Calculated properties

eta-Ti₄Ni₂O by r²SCAN => cohesive energy 5.56 eV atom⁻¹
α-CoI₂ (P3̄m1), geometry from r2SCAN+U with rVV10 dispersion by G₀W₀@HSE06 => calculated minimum direct band gap 3.59 eV
trigonal TiBr₂ (P3̄m1) by AM05 (remark: it relaxed far from the starting structure) => enthalpy of formation -1.05 eV atom⁻¹; vs expt.: formation enthalpy -405.4 kJ/mol (298.15 K)
CsCl-type TmCd (Pm3̄m) by rev-vdW-DF2 => speed of sound for longitudinal waves 3.32 km/s, shear wave velocity 1.75 km/s, Θ_D 195 K
CsCl-type ZrRu by revPBE => enthalpy of formation -0.65 eV atom⁻¹; vs expt.: formation enthalpy -137 kJ/mol, or -0.712 eV/atom (calorimetry)
C15 LuRh₂ (Fd3̄m) by OFR2 => enthalpy of formation -0.74 eV atom⁻¹
sulvanite Cu₃VS₄ (P4̄3m), geometry optimized with r2SCAN by PBE0 => calculated band gap 2.76 eV; vs expt.: band gap 1.3 eV (infrared absorption edge)
TlSe-type TlInSe₂ by rev-vdW-DF2 => V/N 28.2 A^3/atom; vs expt.: volume 27.77 Å³/atom (diffraction)
cubic Cu₃N (Pm3̄m) by r2SCAN-L => enthalpy of formation 0.23 eV atom⁻¹; vs expt.: formation enthalpy 17.7 kcal/mol
cubic RbBH₄ (F4̄3m) by GGA-PBE => bulk modulus K 12 GPa; vs expt.: RbBH4 (Fm-3m): bulk modulus 14.5 GPa
orthorhombic Pb₂(VO)₃(SeO₃)₅ (Pnma) by revPBE (remark: it relaxed far from the starting structure) => a 18.393 Å, b-axis lattice constant 11.018 Å, c 9.293 Å; vs expt.: a = 17.013, b = 10.71, c = 9.059 Å (293 K, diffraction, on the paper's own axes)
AlN (F-43m) by vdW-DF3-opt2 => a 4.386 Å; vs expt.: a = 4.38 Å (zincblende, metastable polytype)
hcp Mg by vdW-DF-cx => C33 62.1 GPa, C44 17.9 GPa, C66 16.6 GPa; vs expt.: C33 61.55 GPa (hexagonal, single crystal, 298 K), C44 16.4 GPa (hcp, single crystal), C66 17 GPa (single crystal)
spinel ZnCr₂S₄ (Fd3̄m) by r2SCAN+rVV10 => μ_spin(Cr) 2.76 μB
orthorhombic PdS₂, geometry optimized with r2SCAN by DD-RSH-CAM with spin-orbit coupling => calculated minimum direct band gap 2.09 eV
mullite-type BiMn₂O₅ by r2SCAN0 => calculated minimum direct band gap 3.88 eV; vs expt.: band gap 1.2 eV (approximate value)
sphalerite ZnTe by GGA-PBE => V/N 29.5 A^3/atom; vs expt.: volume 28.22 Å³/atom (diffraction)
Nb2CAs MAX phase (P63/mmc) by SCAN => a 3.327 Å, c 11.898 Å; vs expt.: a = 3.324 Å (powder, X-ray diffraction)
monoclinic GaCl₃ (C2/m), after r2SCAN+rVV10 structural relaxation by diffusion Monte Carlo => cohesive energy 3.17 eV atom⁻¹; vs expt.: GaCl3 (phase not stated): cohesive energy 2.97 eV per atom (heats of formation)
rock-salt KCl (Fm3̄m) by revPBE => C33 26.7 GPa, C44 6.6 GPa, C66 6.6 GPa; vs expt.: C44 6.35 GPa (single crystal, 300 K)
cubic GaV₄S₈ by r2SCAN+rVV10 => enthalpy of formation -1.16 eV atom⁻¹
monoclinic Ba₂ZnSi₂O₇ (C2/c) by PBE0 => static dielectric constant ε_0 9.4; vs expt.: static permittivity 7 (polycrystal, microwave measurement)
rock-salt VN (Fm3̄m) by DFT-LDA => V/N 8.2 A^3/atom; vs expt.: volume 8.82 Å³/atom (293 K, diffraction)
orthorhombic Sr(OH)₂ (Pnma) by optB88-vdW => enthalpy of formation -1.98 eV atom⁻¹; vs expt.: formation enthalpy -959.4 kJ/mol (298 K)
orthorhombic HoFeO₃ by r2SCANh => V/N 11.0 A^3/atom; vs expt.: volume 11.22 Å³/atom (diffraction)
Cs2CdGe3S8 (P212121) by HSEsol => calculated band gap 3.51 eV; vs expt.: band gap 3.38 eV (orthorhombic)
wurtzite-derived Zn₂PN₃, geometry optimized with r2SCAN by CAM-B3LYP => calculated band gap 7.41 eV; vs expt.: band gap 4.2 eV (powder, N K-edge X-ray emission and absorption spectroscopy)
α-CsCl (Pm3̄m) by r2SCAN-L => a 4.118 Å; vs expt.: a = 4.11 Å (CsCl type)
YBCO-124 (Ba2YCu4O8) by r2SCANh => enthalpy of formation -1.89 eV atom⁻¹
rock-salt MgS (Fm3̄m) by vdW-DF-cx => zone-centre transverse optical phonon frequency 240 1/cm; vs expt.: zone-centre TO phonon 237 cm⁻¹ (NaCl type)
Ba(IO3)2·H2O (C2/c) by r2SCANh => V/N 14.9 A^3/atom; vs expt.: volume 14.91 Å³/atom (diffraction)
tetragonal CeB₄ (P4/mbm) by DFT-LDA => V/N 10.1 A^3/atom; vs expt.: volume 10.62 Å³/atom (diffraction)